Computed values

According to HSE06@PBE, hexagonal CaI2 (calcium iodide) (space group P6_3mc) has a calculated smallest direct gap of 5.245 eV.
At the SevenNet-l3i5 (machine-learned potential) level, NbSiC2 (space group P3m1) (remark: without LO-TO splitting) shows a top optical phonon of 819 cm⁻¹.
At the DFT-r2SCAN level, tetragonal SrPbZr2O6 (space group P4/mmm) (remark: doubtful) shows a hole mass (harmonic mean over directions) of 1.510 m_e.
According to DFT-PBEsol, tetragonal Na2Zn2O3 (space group P4_32_12) ((100) biaxial strain, ε = +1%) has a volume of 12.9 Å³ per atom. In experiments on unstrained Na2Zn2O3 (P21/c), the volume is 12.91 Å³/atom (diffraction).